## AsBaK (No. 194)
GGA-PBEsol results
lowest zone-center optical phonon frequency (negative if imaginary): 56.82 cm-1

## ordered TiPtS1.5Se2.5 (No. 6), +0.75% uniaxial strain along [001]
r²SCAN+D3(BJ) results
lowest zone-center optical phonon frequency (negative if imaginary): -60.89 cm-1

## Cs2K2BeSb2 (R-3m)
r²SCAN results
lowest zone-center optical phonon frequency (negative if imaginary): 20.04 cm-1
lattice thermal conductivity at 300 K, averaged over x, y and z: 0.459 W/(m K)
κ_lat ⊥ c at 300 K: 0.463 W/(m K)
κL,c(300 K): 0.451 W/(m K)
κl,avg (300 K, no isotope scattering): 0.459 W/(m K)

## InO2V (No. 166)
MACE-MPA-0 (machine-learned potential) results
lowest zone-center optical phonon frequency (negative if imaginary): 51.33 cm-1

## strontium orthosilicate (Sr2SiO4) (No. 70)
r²SCAN results
lowest zone-center optical phonon frequency (negative if imaginary): 66.25 cm-1
direction-averaged optical dielectric constant: 2.907
long-wavelength index of refraction (isotropic average): 1.705
experiment: Sr2SiO4 (P21/c): refractive index 1.756 (at 589 nm, greatest principal value, immersion)

## ordered AlP0.5Sb0.5 (No. 160), at 2 GPa
GGA-PBEsol results
lowest zone-center optical phonon frequency (negative if imaginary): 64.64 cm-1
lattice thermal conductivity at 300 K, averaged over x, y and z: 28.77 W/(m K)
κ_lat ⊥ c at 300 K: 31.33 W/(m K)
κL,c(300 K): 23.66 W/(m K)
κl,avg (300 K, no isotope scattering): 29.21 W/(m K)

## AuNiRh4 (No. 123)
r²SCAN results
lowest zone-center optical phonon frequency (negative if imaginary): 74.46 cm-1

## ordered Mg0.25Cd0.75S (No. 121)
r²SCAN results
lowest zone-center optical phonon frequency (negative if imaginary): 60.66 cm-1
direction-averaged optical dielectric constant: 4.941
long-wavelength index of refraction (isotropic average): 2.223
optical birefringence (extraordinary minus ordinary): -0.003

## ordered Ga0.6Al0.4P0.6As0.4 (No. 44)
MACE-MPA-0 (machine-learned potential) results
lowest zone-center optical phonon frequency (negative if imaginary): 66.62 cm-1

## CrF6Sb (No. 148)
GGA-PBEsol results
lowest zone-center optical phonon frequency (negative if imaginary): 91.02 cm-1

## YSc3Al2N6 (P2/m)
SevenNet-0+D3(BJ) (machine-learned potential) results
lowest zone-center optical phonon frequency (negative if imaginary): -199.9 cm-1

## ordered Ba0.5Ca0.5ZrO3 (No. 44)
r²SCAN results
lowest zone-center optical phonon frequency (negative if imaginary): -68.87 cm-1
direction-averaged optical dielectric constant: 4.389
long-wavelength index of refraction (isotropic average): 2.095

## Br4HgPbTl2 (No. 12), -0.75% biaxial strain in the (010) plane
r²SCAN results
lowest zone-center optical phonon frequency (negative if imaginary): 18.14 cm-1
direction-averaged optical dielectric constant: 5.283
long-wavelength index of refraction (isotropic average): 2.299

## NbNiSi (No. 129)
GGA-PBEsol results
lowest zone-center optical phonon frequency (negative if imaginary): 148.2 cm-1
phonon resistivity ρph perpendicular to c at T = 300 K: 35.28 μΩ·cm
phonon resistivity ρph parallel to c at T = 300 K: 13.72 μΩ·cm
electron-phonon interaction constant lambda: 0.326
electron mean free path λ (300 K): 4.734 nm

## GaIn5P4Sb2 (No. 21), +0.5% uniaxial strain along [010]
MACE-MPA-0 (machine-learned potential) results
lowest zone-center optical phonon frequency (negative if imaginary): 45.98 cm-1

## bismuth oxysulfide (Bi2O2S) (No. 164), -1% biaxial strain in the (0001) plane
PET-OMat-S (machine-learned potential) results
lowest zone-center optical phonon frequency (negative if imaginary): 66.90 cm-1

## AlNbRu2 (No. 225)
optB86b-vdW results
lowest zone-center optical phonon frequency (negative if imaginary): 200.2 cm-1

## Cu4MgY (No. 216)
HSE results
lowest zone-center optical phonon frequency (negative if imaginary): 117.3 cm-1

## MgVI4 (R-3m), +2.4% uniaxial strain along [11-20]
r²SCAN+D3(BJ) results
lowest zone-center optical phonon frequency (negative if imaginary): 16.73 cm-1

## ScBiS3 (R3c), -1.6% uniaxial strain along [1-100]
GGA-PBEsol results
lowest zone-center optical phonon frequency (negative if imaginary): 57.87 cm-1

## ordered Cd0.375Hg0.25Zn0.375S (No. 156), -3% biaxial strain in the (0001) plane
r²SCAN results
lowest zone-center optical phonon frequency (negative if imaginary): 14.86 cm-1

## BrClLuScSe2 (No. 25)
LDA results
lowest zone-center optical phonon frequency (negative if imaginary): 53.09 cm-1

## Ag5Sn (No. 5), -3% biaxial strain in the (100) plane
PET-MAD-S 1.6 (machine-learned potential) results
lowest zone-center optical phonon frequency (negative if imaginary): 63.93 cm-1

## HfP4Pt4Ti2 (No. 121)
GGA-PBEsol results
lowest zone-center optical phonon frequency (negative if imaginary): 83.60 cm-1

## Ba2IrO4 (I4/mmm), -0.5% uniaxial strain along [110]
r²SCAN results
lowest zone-center optical phonon frequency (negative if imaginary): 95.04 cm-1

## Ga3V2 (No. 12), on the lattice of V2Al3
r²SCAN results
lowest zone-center optical phonon frequency (negative if imaginary): 118.6 cm-1

## IrPZr (No. 216)
PET-OMAD-S (machine-learned potential) results
lowest zone-center optical phonon frequency (negative if imaginary): 186.7 cm-1
lattice thermal conductivity at 300 K, averaged over x, y and z: 5.832 W/(m K)
κl,avg (300 K, no isotope scattering): 5.890 W/(m K)

## CuInPtSc (No. 216)
HSE results
lowest zone-center optical phonon frequency (negative if imaginary): 77.44 cm-1

## ordered Hf0.5Ti1.5Ge (No. 107)
HSE results
lowest zone-center optical phonon frequency (negative if imaginary): 106.4 cm-1

## Pd3Zn (No. 221)
PET-OMAD-S (machine-learned potential) results
lowest zone-center optical phonon frequency (negative if imaginary): 137.8 cm-1

## ThCr2Si2-type Co2LaP2
r²SCAN results
lowest zone-center optical phonon frequency (negative if imaginary): 116.3 cm-1

## InAl2P2Sb (Cm)
r²SCAN results
lowest zone-center optical phonon frequency (negative if imaginary): 71.99 cm-1
lattice thermal conductivity at 300 K, averaged over x, y and z: 22.44 W/(m K)
κl,avg (300 K, no isotope scattering): 22.61 W/(m K)